DFT results

## ordered Ga0.6In0.4P0.4Sb0.6 (I-4m2, No. 119)
r²SCAN results
ρ: 5.221 g/cm³
mean distance to the closest neighbouring atom: 2.557 Å
a: 4.263 Å
lattice parameter c: 30.31 Å
average distance from the In site to its 4 nearest neighbors: 2.681 Å

## Zn6MnO8 (Fm-3m)
MACE-MPA-0 (machine-learned potential) results
atomic volume: 10.7 Å3/atom

## Sc2CS (R-3m, No. 166)
r²SCAN results
ρ: 3.627 g/cm³
mean distance to the closest neighbouring atom: 2.419 Å
a: 3.459 Å
lattice parameter c: 17.76 Å
average distance from the Sc site to its 6 nearest neighbors: 2.494 Å

## LiZnCdGaSe4 (I-4, No. 82), +1.5% biaxial strain in the (110) plane
B1WC results
theoretical minimum direct band gap: 2.278 eV

## ScGeTaO6 (P42nm)
r²SCAN results
atomic volume: 11.0 Å3/atom

## aluminium arsenate (AlAsO4) (C2, No. 5)
DD-r2SCANH results
theoretical band gap: 5.74 eV

## ordered In0.5Al0.5Te (R-3m, No. 166)
LDA results
atomic volume: 27.0 Å3/atom

## Zn3Se2Te (P31m)
PET-OMAD-S (machine-learned potential) results
elastic stiffness constant C44: 21.31 GPa
Voigt-Reuss-Hill Poisson ratio ν_VRH: 0.303
v_L (polycrystal): 4.052 km s⁻¹
transverse elastic wave velocity in the polycrystal: 2.154 km s⁻¹
Debye temperature (elastic): 247.8 K

## MgNbOsAl (F-43m, No. 216)
PBEsol results
remark: doubtful
mean electronic dielectric constant ε_∞: 28.49
static refractive index n(0) averaged over directions: 5.338

## Mg2Pb5Se2Te5 (R3m, No. 160)
MS0 results
remark: doubtful: it includes the strain energy of another functional's geometry
formation energy: -0.45 eV/atom

## MgSnCl6 (R-3, No. 148)
PBEsol+D3 results
K_0: 38 GPa

## zinc aluminate spinel (Fd-3m, No. 227), +1.2% biaxial strain in the (111) plane
PET-MAD-S 1.6 (machine-learned potential) results
atomic volume: 9.6 Å3/atom
lab value: unstrained ZnAl2O4 (Fd-3m): volume = 9.46 Å³/atom (diffraction)